DFT results

Compound, Space group, Functional, Remark, Result, expt.
tetragonal Ga4AlSb4As, "I-4m2, No. 119", LDA, -, G_VRH 35.31 GPa; Hill Young's modulus E_H 88.22 GPa; C11 112.3 GPa; C12 21.72 GPa; C13 42.22 GPa, -
tetragonal KZn4P2As, "P4/mmm, No. 123", PBEsol, -, G_VRH 18.38 GPa; Hill Young's modulus E_H 47.93 GPa; C11 113.5 GPa; C12 13.28 GPa; C13 17.87 GPa, -
orthorhombic nickel arsenic sulfide, "Pmn21, No. 31", SevenNet-l3i5 (machine-learned potential), -, G_VRH 32.86 GPa; Hill Young's modulus E_H 88.52 GPa; Poisson's ratio ν_H in the Hill approximation 0.347; polycrystalline longitudinal elastic wave velocity v_l 4.937 km/s; isotropic aggregate V_S 2.389 km/s; Θ_D (elastic) 317.7 K, -
Sc2MoO6, I-42m, PET-OMat-S (machine-learned potential), -, G_VRH 53.88 GPa; Hill Young's modulus E_H 143.5 GPa; C11 185.1 GPa; C12 136.3 GPa; C13 99.46 GPa; C33 240.2 GPa, -
BaSrSn2N4, I-4, PET-OMAD-S (machine-learned potential), -, G_VRH 30.65 GPa; Hill Young's modulus E_H 82.09 GPa; highest zone-center phonon frequency of the computed cell 647.0 cm⁻¹; Poisson's ratio ν_H in the Hill approximation 0.339; polycrystalline longitudinal elastic wave velocity v_l 4.531 km/s; isotropic aggregate V_S 2.236 km/s, -
GaInAsSb, Pmm2, r2SCAN, -, G_VRH 30.56 GPa; Hill Young's modulus E_H 77.21 GPa; Poisson's ratio ν_H in the Hill approximation 0.263; Vickers hardness predicted by an empirical model 4.615 GPa; polycrystalline longitudinal elastic wave velocity v_l 4.153 km/s; isotropic aggregate V_S 2.355 km/s, -
monoclinic VWGe4, "C2/m, No. 12", PET-OMAD-S (machine-learned potential), -, G_VRH 121.4 GPa; Hill Young's modulus E_H 291.4 GPa; Poisson's ratio ν_H in the Hill approximation 0.200; polycrystalline longitudinal elastic wave velocity v_l 5.699 km/s; isotropic aggregate V_S 3.491 km/s; Θ_D (elastic) 469.5 K, -
orthorhombic gallium nitride, "Cmc21, No. 36", r2SCAN, -, G_VRH 112.3 GPa; Hill Young's modulus E_H 282.6 GPa; Poisson's ratio ν_H in the Hill approximation 0.258; polycrystalline longitudinal elastic wave velocity v_l 7.526 km/s; isotropic aggregate V_S 4.298 km/s; Θ_D (elastic) 631.2 K, "GaN (P63mc): shear modulus 120 GPa (isotropic average), Young's modulus 323 GPa (single crystal, 298 K), transverse speed of sound 4.44 km/s (from the single-crystal elastic constants); GaN (wurtzite, P63mc): Poisson's ratio 0.23, longitudinal speed of sound 8 km/s, Debye temperature 600 K"
Cs3Ga3Sb2AsH3, R3, PBE0-1/3, -, G_VRH 19.35 GPa; Hill Young's modulus E_H 47.78 GPa; highest zone-center phonon frequency of the computed cell 1660 cm⁻¹; mixing enthalpy with respect to P3m1 CsGaSbH and P3m1 CsGaAsH 0.674 meV/atom; Poisson's ratio ν_H in the Hill approximation 0.234; polycrystalline longitudinal elastic wave velocity v_l 3.418 km/s, -
orthorhombic BaAgInSn2, "Imm2, No. 44", PET-MAD-S 1.6 (machine-learned potential), -, G_VRH 20.24 GPa; Hill Young's modulus E_H 53.02 GPa; Poisson's ratio ν_H in the Hill approximation 0.310; polycrystalline longitudinal elastic wave velocity v_l 3.266 km/s; isotropic aggregate V_S 1.716 km/s; Θ_D (elastic) 186.2 K, -
orthorhombic Ge3Al5, "Cmmm, No. 65", PET-OMAD-S (machine-learned potential), -, G_VRH 11.03 GPa; Hill Young's modulus E_H 31.48 GPa; Poisson's ratio ν_H in the Hill approximation 0.426; polycrystalline longitudinal elastic wave velocity v_l 4.460 km/s; isotropic aggregate V_S 1.598 km/s; Θ_D (elastic) 210.4 K, -
CsH2PO3S, Cm, PBEsol, -, G_VRH 13.04 GPa; Hill Young's modulus E_H 33.06 GPa; Poisson's ratio ν_H in the Hill approximation 0.268; polycrystalline longitudinal elastic wave velocity v_l 3.631 km/s; isotropic aggregate V_S 2.045 km/s, -
rhombohedral Al5P3Sb2, "R3m, No. 160", PET-OMAD-S (machine-learned potential), -, G_VRH 32.09 GPa; Hill Young's modulus E_H 83.02 GPa; C11 110.5 GPa; C12 46.11 GPa; C13 39.36 GPa; C33 133.0 GPa, -
tetragonal TaNi, "P4/nmm, No. 129", PET-OMat-S (machine-learned potential), -, G_VRH 70.47 GPa; Hill Young's modulus E_H 189.5 GPa; C11 260.8 GPa; C12 217.2 GPa; C13 138.3 GPa; C33 323.9 GPa, -
rhombohedral B5N2P2As, "R3m, No. 160", MACE-MPA-0 (machine-learned potential), -, G_VRH 77.92 GPa; Hill Young's modulus E_H 209.5 GPa; C11 298.0 GPa; C12 223.8 GPa; C13 123.0 GPa; C33 495.1 GPa, -
tetragonal Pt5Rh, "P4/mmm, No. 123", PET-OMat-S (machine-learned potential), -, G_VRH 62.89 GPa; Hill Young's modulus E_H 173.4 GPa; C11 334.9 GPa; C12 170.9 GPa; C13 211.1 GPa; C33 292.4 GPa, -
triclinic BaK2HfSe3S, "P1, No. 1", PBEsol, -, G_VRH 10.46 GPa; Hill Young's modulus E_H 27.25 GPa; Poisson's ratio ν_H in the Hill approximation 0.302; polycrystalline longitudinal elastic wave velocity v_l 2.927 km/s; isotropic aggregate V_S 1.558 km/s, -
HfSnO4, P21/c, PET-OMAD-S (machine-learned potential), -, G_VRH 80.77 GPa; Hill Young's modulus E_H 213.4 GPa; Poisson's ratio ν_H in the Hill approximation 0.321; polycrystalline longitudinal elastic wave velocity v_l 6.142 km/s; isotropic aggregate V_S 3.152 km/s; Θ_D (elastic) 455.4 K, -
orthorhombic Li3HF2, "Immm, No. 71", PBEsol, -, G_VRH 48.74 GPa; Hill Young's modulus E_H 114.5 GPa; Poisson's ratio ν_H in the Hill approximation 0.175; polycrystalline longitudinal elastic wave velocity v_l 7.748 km/s; isotropic aggregate V_S 4.862 km/s, -
Ag2S, P212121, PBEsol, -, G_VRH 19.19 GPa; Hill Young's modulus E_H 53.89 GPa; Poisson's ratio ν_H in the Hill approximation 0.404; polycrystalline longitudinal elastic wave velocity v_l 3.885 km/s; isotropic aggregate V_S 1.559 km/s; Θ_D (elastic) 203.0 K, "Ag2S (α, monoclinic, P21/c): Debye temperature 70 K"
tetragonal BiSeO, "I4/mmm, No. 139", PBEsol, -, G_VRH 19.51 GPa; Hill Young's modulus E_H 54.01 GPa; C11 132.1 GPa; C12 78.95 GPa; C13 43.66 GPa, -
SrCa2PbSe4, P2/m, PET-MAD-S 1.6 (machine-learned potential), -, G_VRH 31.26 GPa; Hill Young's modulus E_H 77.40 GPa; highest zone-center phonon frequency of the computed cell 217.5 cm⁻¹; Poisson's ratio ν_H in the Hill approximation 0.238; polycrystalline longitudinal elastic wave velocity v_l 4.230 km/s; isotropic aggregate V_S 2.481 km/s, -
monoclinic MgSn2HgS4, "P2/m, No. 10", PET-OMAD-S (machine-learned potential), -, G_VRH 23.78 GPa; Hill Young's modulus E_H 63.59 GPa; Poisson's ratio ν_H in the Hill approximation 0.337; polycrystalline longitudinal elastic wave velocity v_l 4.089 km/s; isotropic aggregate V_S 2.028 km/s; Θ_D (elastic) 244.9 K, -
rhombohedral CsAcTeSe, "R3m, No. 160", SevenNet-l3i5+D3(BJ) (machine-learned potential), -, G_VRH 11.61 GPa; Hill Young's modulus E_H 30.26 GPa; C11 40.17 GPa; C12 20.11 GPa; C13 17.00 GPa; C33 42.00 GPa, -
hexagonal Ta4SiC2As, "P-6m2, No. 187", PET-OMat-S (machine-learned potential), -, G_VRH 115.2 GPa; Hill Young's modulus E_H 292.0 GPa; C11 313.8 GPa; C12 104.0 GPa; C13 178.7 GPa; C33 363.2 GPa, -
tetragonal Sr2BaGa, "P4mm, No. 99", SevenNet-0 (machine-learned potential), -, G_VRH 7.58 GPa; Hill Young's modulus E_H 19.96 GPa; C11 28.93 GPa; C12 10.54 GPa; C13 14.25 GPa; C33 28.06 GPa, -
HfAu2Al, P63/mmc, PET-OMat-S (machine-learned potential), -, G_VRH 48.88 GPa; Hill Young's modulus E_H 131.1 GPa; C11 197.8 GPa; C12 117.5 GPa; C13 94.61 GPa; C33 229.7 GPa, -
tetragonal Sr5LaMg2Ag4, "I4/mmm, No. 139", SevenNet-l3i5 (machine-learned potential), -, G_VRH 13.26 GPa; Hill Young's modulus E_H 34.38 GPa; C11 47.50 GPa; C12 18.54 GPa; C13 21.29 GPa; C33 37.10 GPa, -
hexagonal NaTlSe2, "P-6m2, No. 187", PBEsol, -, G_VRH 9.86 GPa; Hill Young's modulus E_H 26.44 GPa; C11 33.03 GPa; C12 20.81 GPa; C13 22.96 GPa; C33 59.83 GPa, -
CuAu-ordered copper aluminum disulfide, -, PBEsol, -, G_VRH 34.77 GPa; Hill Young's modulus E_H 92.61 GPa; C11 154.0 GPa; C12 50.98 GPa; C13 75.13 GPa, -
rhombohedral La2AlGaO6, "R-3, No. 148", PET-OMat-S (machine-learned potential), doubtful: the cell is unstable against strain in DFT, G_VRH 95.45 GPa; Hill Young's modulus E_H 241.4 GPa; C11 306.2 GPa; C12 118.5 GPa; C13 91.67 GPa; C33 321.2 GPa, -
monoclinic Ba2PbSnO6, "C2/m, No. 12", PBEsol, -, G_VRH 43.03 GPa; Hill Young's modulus E_H 116.1 GPa; Poisson's ratio ν_H in the Hill approximation 0.348; polycrystalline longitudinal elastic wave velocity v_l 4.872 km/s; isotropic aggregate V_S 2.349 km/s, -